formula; space group; experiment; method; volume per atom [Å3/atom]
trigonal SnGe₂SeTe₂; P3m1; -; PBEsol; 26
InGaAl2N4; I-4; -; LDA; 11
orthorhombic ZnNiAs₂Te₂; Pmn2₁; -; PBE; 26
wurtzite GaAs; P63mc; GaAs (F-43m): volume = 22.59 Å³/atom (diffraction); PBEsol; 23
bcc Ta; -; volume = 18.01 Å³/atom (diffraction); PBE; 18
V3Cr3Si2; R32; -; r2SCAN; 12
orthorhombic ordered AlP₀.₄As₀.₆; Imm2; -; PBEsol; 22
trigonal SnO₂; P3₁21; SnO2 (P42/mnm): volume = 11.91 Å³/atom (diffraction); PBEsol; 16